First-principles data

| Formula | Space group | Case | measured | Theory | Remark | Result |
|---|---|---|---|---|---|---|
| AlInO3 | Cc | - | - | r2SCAN+rVV10 | doubtful: it includes the strain energy of another functional's geometry | formation energy -2.49 eV/atom |
| MnFeCo2Ni4 | Pmm2 | - | - | PBEsol | - | V/N 10.7 Å3/atom |
| AlAs3Ga2 | I-4m2 | - | - | GW (G₀W₀@PBE) | - | computed bandgap 1.71 eV |
| ordered Ga0.5Al0.5As | P3m1 | - | - | PBEsol | - | c33 150.0 GPa; c44 32.37 GPa; ν (Hill average) 0.262; hardness (Vickers, empirical estimate) 6.045 GPa; polycrystalline longitudinal sound velocity 5.259 km s⁻¹; shear sound speed (polycrystalline) 2.988 km s⁻¹ |
| Ge2MoNbSi2 | Pm | ε_biax = -0.75% in the (001) plane | - | PET-OMat-S (machine-learned potential) | - | strain energy 1.734 meV/atom; direction-averaged in-plane stress σ_ip (positive for tension) -2.378 GPa |
| Al6Ga2P7N | Cm | +4.5% shear strain between [001] and [010] | - | PBE | doubtful: the result may have an error that comes from the set-up or the analysis | maximum distance from Al to its first-shell neighbors 2.367 Å |
| PbGeSe3 | P3m1 | +3% biaxial strain in the (0001) plane, other dimensions held | - | r2SCAN+rVV10 | doubtful: it relaxed to a cell whose proportions differ from the given one's by over 8% | N(E) within ~0.2 eV of E_F 0.339 states/eV per atom; strain energy 14.56 meV/atom; direction-averaged in-plane stress σ_ip (positive for tension) 2.857 GPa |
| Ti3SiO8 | C2/m | +2% biaxial strain in the (001) plane, other dimensions held | - | PBEsol | - | mean nearest-neighbour distance 1.875 Å; minimum first-shell coordination distance d_min of O 1.810 Å; maximum distance from O to its first-shell neighbors 2.008 Å |
| Ba2O6PV | P4/mmm | - | - | HSE06 | - | computed bandgap 0.00 eV |
| Pb2FeNbO6 | P4/mmm | - | - | PBEsol | - | V/N 12.5 Å3/atom |
| W3Ag2 | Fmmm | -1.2% biaxial strain in the (100) plane | - | PBEsol | - | computed bandgap 0.00 eV |
| YAg2P2 | I4/mmm | - | - | SevenNet-l3i5 (machine-learned potential) | - | formation energy -0.45 eV/atom |
| GeSc2Se2Te2 | - | sheet | - | LDA (VWN) | - | computed bandgap 0.18 eV |
| Ga2In3La3Tl | P-6 | - | - | PBE | - | formation energy -0.51 eV/atom |
| ordered Cd0.5Zn0.5Te | P-4m2 | ε_biax = -2.4% in the (110) plane | - | PBEsol | - | lowest optical-branch frequency at the BZ center (negative for an imaginary mode) 39.17 cm⁻¹ |
| ClTl | Fm-3m | uniaxial strain ε = +1.5% along [001] | - | PET-OMAD-S (machine-learned potential) | - | strain energy 0.982 meV/atom; longitudinal stress in uniaxial tension (+) or compression (−) 0.637 GPa |
| Ge2Sn3SiN8 | Pm | - | - | r2SCAN | - | minimum first-shell coordination distance d_min of N 1.729 Å; maximum distance from N to its first-shell neighbors 2.092 Å |
| Cs2Ge2Cl3Br3 | P-4m2 | - | - | PBE | - | computed minimum vertical band gap 0.906 eV |
| BaGe2LaZn2 | P-6m2 | - | - | MACE-MPA-0 (machine-learned potential) | - | bulk elastic modulus 48 GPa |
| VSnSe3S | - | sheet, +1.6% biaxial strain in its plane | - | PBEsol | - | mean nearest-neighbour distance 2.457 Å; out-of-plane distance between the outermost atoms 3.031 Å; minimum first-shell coordination distance d_min of S 2.263 Å; maximum distance from S to its first-shell neighbors 2.263 Å |
| GePb4SeTe4 | R3m | ε_biax = +0.8% in the (0001) plane | - | GFN1-xTB (tight binding) | - | strain energy 0.886 meV/atom; direction-averaged in-plane stress σ_ip (positive for tension) 0.602 GPa |
| Ba3S2Se | P-6m2 | - | - | SCAN | - | V/N 34.1 Å3/atom |
| omeiite (OsAs2) | Pnnm | - | volume 16.66 Å³/atom (298 K, diffraction) | LDA | - | V/N 16.7 Å3/atom |
| InO6Sc2Y | R32 | - | - | SevenNet-0 (machine-learned potential) | - | V/N 12.8 Å3/atom |
| ZrO2 | P42/nmc | -1.5% biaxial strain in the (100) plane | - | mBJ | - | m_e* 1.00 m0 |
| MgO3Sn | R32 | - | - | PBEsol | - | V/N 11.3 Å3/atom |
| CrS2Se2W | P3m1 | ε_biax = -1% in the (0001) plane | - | PET-MAD-S 1.6+D3(BJ) (machine-learned potential) | - | lowest optical-branch frequency at the BZ center (negative for an imaginary mode) 22.15 cm⁻¹ |
| FeLiMn2O6 | R3 | - | - | PBEsol | doubtful | m_e* 3.22 m0 |
| Sc3In3AlN7 | Cm | - | - | PBE | - | computed bandgap 1.32 eV |
| ordered Cd0.125Zn0.875S | P3m1 | +5.4% shear, axes [0001] and [1-100] | - | r2SCAN | - | lowest optical-branch frequency at the BZ center (negative for an imaginary mode) 28.21 cm⁻¹; mean high-frequency relative permittivity 5.473; long-wavelength index of refraction (isotropic average) 2.339 |
| Sb2SSeTe | R3m | - | - | MACE-MPA-0+D3(BJ) (machine-learned potential) | without LO-TO splitting | highest Γ-point phonon frequency 236 cm⁻¹ |
| Ba2O6TiZr | P4/mmm | ε_biax = +1% in the (110) plane | unstrained Ba2O6TiZr (alloy, Pm-3m): band gap 3.3 eV (diffuse reflectance) | GLLB-SC | - | computed bandgap 3.68 eV |